Simulation summary

- β-SiC: PBE+D3(BJ) volume 10.3 Å³/atom; vs measured: volume = 10.35 Å³/atom (diffraction)